DFT results

Task: estimate the r2SCAN+rVV10 result for Hg2GeTe4 (No. 121).
Answer: computed band gap 0.76 eV
Measurements on Hg2GeTe4 (I-4) find a band gap of 0.4 eV (polycrystal, Goldsmid-Sharp estimate from the measured Seebeck maximum).

Q: What does HSE06 hybrid DFT give for Lu4SnGe2O12 (No. 8)?
A: The computed least direct gap is 4.63 eV and the density is 8.54 g/cm³.

Task: estimate the r2SCAN meta-GGA result for ScAlO3 (No. 61).
Answer: shear modulus 74 GPa and Young's modulus 193 GPa
When ScAlO3 (perovskite, Pnma) is measured, the shear modulus is 140 GPa (isotropic aggregate value).

Q: What does G0W0 with spin-orbit coupling give for Ba2CaBi2 (No. 62)?
A: The computed band gap is 0.63 eV.

Q: What does r2SCAN meta-GGA give for TaNb5InSb (No. 25)?
A: The energy of formation is -0.18 eV per atom.

Q: What does r2SCAN+rVV10 give for MgHBr (R-3m)?
A: The shear modulus is 4 GPa and the Young's modulus is 11 GPa.

Q: What does r2SCAN meta-GGA give for Bi2TiO5 (No. 62)?
A: The computed band gap is 3.21 eV.

Q: What does DFT (HSE06) give for NiO (No. 225) (start: HSE06)?
A: The band gap of the HSE06 run from which G0W0 starts is 4.45 eV.

Q: What does r2SCAN+rVV10 give for AgNO3 (No. 161)?
A: The shear modulus is 8 GPa and the Young's modulus is 23 GPa.

Q: What does r2SCAN+rVV10 give for MgPo (P63mc)?
A: The lattice thermal conductivity along a at 300 K by the Boltzmann equation in r2SCAN is 5.32 W/(m K), the lattice thermal conductivity along b at 300 K by the Boltzmann equation in r2SCAN is 5.32 W/(m K), the lattice thermal conductivity along c at 300 K by the Boltzmann equation in r2SCAN is 6.31 W/(m K), the free path beyond which half of the heat is carried at 300 K by the Boltzmann equation in r2SCAN is 181.9 nm, the mean lattice thermal conductivity with one isotope of each element at 300 K by the Boltzmann equation in r2SCAN is 5.65 W/(m K) and the share of the heat-carrying phonons' scattering that is by four-phonon collisions at 300 K by the Boltzmann equation in r2SCAN is 25.1 %.

Q: What does HSE06 hybrid DFT give for Bi4Se5S (C2/m)?
A: The computed least direct gap is 0.76 eV.

Task: estimate the HSE06 hybrid DFT result for LuTiTaO6 (No. 30).
Answer: computed least direct gap 5.27 eV, density 8.01 g/cm³ and energy above competing phases 4 meV/atom

Task: estimate the DFT (PBEsol) result for the (10-13) surface of Mo4N3H (No. 194).
Answer: surface energy 2.59 J/m²

Task: estimate the HSE06 with independent particles result for Mo3Sb4AsTe2 (No. 139) (wavelength: 2000).
Answer: absorption coefficient at 2000 nm on HSE06's bands 0 per μm and electronic permittivity by independent particles on HSE06's bands 19.06

Q: What does HSE06 hybrid DFT give for ZnAl2GeN4 (No. 121) (temperature: 300)?
A: The lattice thermal conductivity in its best direction at 300 K by the Boltzmann equation in HSE06 is 82.42 W/(m K), the mean lattice thermal conductivity with one isotope of each element at 300 K by the Boltzmann equation in HSE06 is 88.35 W/(m K), the share of the heat-carrying phonons' scattering that is by four-phonon collisions at 300 K by the Boltzmann equation in HSE06 is 2.5 %, the free path beyond which half of the heat is carried at 300 K by the Boltzmann equation in HSE06 is 326.6 nm, the lattice thermal conductivity along a at 300 K by the Boltzmann equation in HSE06 is 82.42 W/(m K) and the lattice thermal conductivity along b at 300 K by the Boltzmann equation in HSE06 is 82.42 W/(m K).

Q: What does a model fitted to full electron-phonon transport (PBEsol, on bands fitted to HSE06's, with spin-orbit coupling) give for zinc blende BeTe (carriers: holes)?
A: The best power factor with holes, as a mean over directions, by a model fitted to full matrix elements is 26 μW/(cm K²).

Task: estimate the r2SCAN meta-GGA result for chalcopyrite BeSiAs2 (No. 122) (temperature: 300).
Answer: lattice thermal conductivity in its best direction at 300 K by the Boltzmann equation in r2SCAN 124.53 W/(m K), mean lattice thermal conductivity with one isotope of each element at 300 K by the Boltzmann equation in r2SCAN 124.71 W/(m K), share of the heat-carrying phonons' scattering that is by four-phonon collisions at 300 K by the Boltzmann equation in r2SCAN 14.1 %, free path beyond which half of the heat is carried at 300 K by the Boltzmann equation in r2SCAN 379.4 nm, lattice thermal conductivity along a at 300 K by the Boltzmann equation in r2SCAN 123.01 W/(m K) and lattice thermal conductivity along b at 300 K by the Boltzmann equation in r2SCAN 123.01 W/(m K)

Q: What does DFT (PBEsol) give for Ti2O2N (No. 12)?
A: The energy of formation is -2.61 eV per atom.

Q: What does r2SCAN meta-GGA give for GeTe2 (No. 122) (carriers: holes, per-atom: 0.1)?
A: The superconducting temperature with 0.1 holes per atom in r2SCAN is 2.0 K, the superconducting temperature by anisotropic theory with 0.1 holes per atom in r2SCAN is 2.3 K, the electron-phonon coupling λ with 0.1 holes per atom in r2SCAN is 0.71 and the logarithmic mean energy of the phonons that couple with 0.1 holes per atom in r2SCAN is 5.4 meV.

Task: estimate the HSE06 hybrid DFT result for rutile SnO2 (No. 136).
Answer: computed band gap 2.93 eV
Measurements on it find a band gap of 3.6 eV (bulk).

Q: What does G0W0 with spin-orbit coupling give for HgIn2Te4 (No. 111)?
A: The computed band gap is 1.30 eV.
When HgIn2Te4 (phase not stated) is measured, the band gap is 0.86 eV (298 K).

Q: What does r2SCAN+rVV10 give for MoS3 (No. 40)?
A: The density is 2.86 g/cm³, the energy above competing phases is 492 meV/atom and the cohesive energy is 4.06 eV/atom.

Task: estimate the r2SCAN meta-GGA result for YSiHBrF3 (P2/m).
Answer: bulk modulus 17 GPa

Task: estimate the r2SCAN+rVV10 result for LiTb2Ir2 (No. 71).
Answer: highest plasma frequency of any direction 4.62 eV and difference between the highest and the lowest plasma frequency 0.98 eV

Q: What does r2SCAN meta-GGA give for CsRbZrTe3 (P21/c)?
A: The energy of formation is -1.26 eV per atom.

Q: What does r2SCAN+rVV10 give for KAlTaN3 (No. 9)?
A: The bulk modulus is 143 GPa.

Task: estimate the r2SCAN+rVV10 result for the (110) surface of KTlTe (No. 62).
Answer: surface energy 0.31 J/m²

Task: estimate the r2SCAN+rVV10 result for ordered Mg0.5Cd2.5As2 (No. 59).
Answer: free path beyond which half of the heat is carried at 300 K by the Boltzmann equation in r2SCAN 5.4 nm and share of the heat-carrying phonons' scattering that is by four-phonon collisions at 300 K by the Boltzmann equation in r2SCAN 26.5 %

Task: estimate the r2SCAN meta-GGA result for ScZr4Os5 (No. 166).
Answer: bulk modulus 212 GPa

Task: estimate the r2SCAN+D4 result for the (0001) surface of Hf2Zr2AsN4Br2 (R-3m).
Answer: surface energy 0.10 J/m²

Task: estimate the r2SCAN+U result for Sr2WO5 (No. 19).
Answer: computed least direct gap 3.63 eV
In experiments on Sr2WO5 (Pna21), the band gap is 4.0 eV (powder, UV-vis diffuse reflectance).

Q: What does r2SCAN+rVV10 give for MgAl2Te4 (No. 38) (temperature: 300)?
A: The lattice thermal conductivity in its best direction at 300 K by the Boltzmann equation in r2SCAN is 9.49 W/(m K), the mean lattice thermal conductivity with one isotope of each element at 300 K by the Boltzmann equation in r2SCAN is 6.12 W/(m K), the share of the heat-carrying phonons' scattering that is by four-phonon collisions at 300 K by the Boltzmann equation in r2SCAN is 14.0 %, the free path beyond which half of the heat is carried at 300 K by the Boltzmann equation in r2SCAN is 37.3 nm, the lattice thermal conductivity along a at 300 K by the Boltzmann equation in r2SCAN is 9.49 W/(m K) and the lattice thermal conductivity along b at 300 K by the Boltzmann equation in r2SCAN is 5.57 W/(m K).